Computed values

PBEsol run on Cs2Cd3Te4 (Ibam, No. 72) finished: E_f = -0.69 eV per atom
vdW-DF-cx run on Heusler Co2MnGe finished: average volume per atom = 11.4 Å³ per atom
r2SCAN run on Ca4GdO(BO3)3 (Cm) finished: E_f = -3.22 eV per atom
HSE06+D3 run on cuprous chromite (R-3m, No. 166) finished: bulk modulus K = 180 GPa; vs experiment: bulk modulus = 156 GPa (delafossite, powder, 298 K, 3rd-order Birch-Murnaghan fit, high-pressure XRD)
HSE06 run on tetragonal magnesium hydride finished: computed minimum direct energy gap = 5.78 eV
r2SCAN+U with independent particles and r2SCAN+U's gap run on gadolinium cuprate (I4/mmm, No. 139), at the r2SCAN+U geometry (remark: at long wavelengths) finished: optical refractive index = 2.39, double refraction = 0.415
r2SCAN0 run on elpasolite cesium sodium iron chloride finished: E_f = -1.96 eV per atom
r2SCAN0 run on wolframite-type manganese molybdate (P2/c, No. 13) finished: computed band-gap energy = 3.86 eV
rev-vdW-DF2 run on honeycomb sodium iridate finished: spin moment per Ir atom = 0.45 Bohr magnetons; vs experiment: ordered moment = 0.22 μB (single crystal, for Ir, single-crystal neutron diffraction)
r2SCANh run on indium phosphide finished: zone-center transverse-optic mode frequency ωTO = 300 1/cm; vs experiment: zone-centre TO phonon = 304 cm⁻¹ (300 K, Raman)
AM05 run on β-iron disilicide finished: average volume per atom = 12.1 Å³ per atom; vs experiment: volume = 12.54 Å³/atom (diffraction)
optB86b-vdW run on scheelite-type lithium gadolinium fluoride finished: spin moment per Gd atom = 6.83 Bohr magnetons
optB86b-vdW run on klockmannite copper(II) selenide (P6_3/mmc, No. 194) finished: a = 4.007 Å, unit-cell edge length c = 17.367 Å; vs experiment: a = 3.939, c = 17.25 Å (powder, X-ray diffraction)
HSEsol run on osmium digermanide (C2/m, No. 12) finished: computed band-gap energy = 0.20 eV
r2SCAN+rVV10 run on lithium metasilicate (Cmc2_1, No. 36) finished: E_f = -2.77 eV per atom; vs experiment: formation enthalpy = -1648.1 kJ/mol (298 K)
vdW-DF-cx run on tin selenohypodiphosphate (P2_1/c, No. 14) finished: E_f = -0.24 eV per atom
optB88-vdW run on Ta4AlC3 MAX phase finished: a = 3.101 Å, unit-cell edge length c = 24.696 Å; vs experiment: a = 3.11, c = 24.12 Å (α (413 MAX phase))
revPBE+D3 run on 2H-molybdenum diselenide finished: computed minimum direct energy gap = 1.50 eV; vs experiment: smallest direct gap = 1.6 eV (2H)
vdW-DF3-opt2 run on tetragonal Na3PS4 (P-421c) (remark: without LO-TO splitting) finished: highest-frequency Γ mode without LO–TO splitting = 537 1/cm; vs experiment: highest zone-centre phonon = 570 cm⁻¹ (powder, 100 K, Raman)
HSE06 run on Y3Sc2Al3O12 (Ia-3d) finished: a = 12.316 Å; vs experiment: a = 12.324 Å
rVV10 run on stannite-type copper zinc germanium selenide finished: computed band-gap energy = 0.00 eV; vs experiment: Cu2ZnGeSe4 (tetragonal): band gap = 1.63 eV
B3LYP run on double perovskite Ba2YbTaO6 finished: net spin moment = 0.10 μ_B/atom
HSE06 run on Cs3Bi2I6Cl3 (P-3m1) finished: computed band-gap energy = 2.86 eV; vs experiment: band gap = 2.07 eV
HSE06+D3 run on antigorite m = 17 (Mg48Si34O85(OH)62) finished: E_f = -2.41 eV per atom; vs experiment: formation enthalpy = -71425 kJ/mol (antigorite, 298.15 K)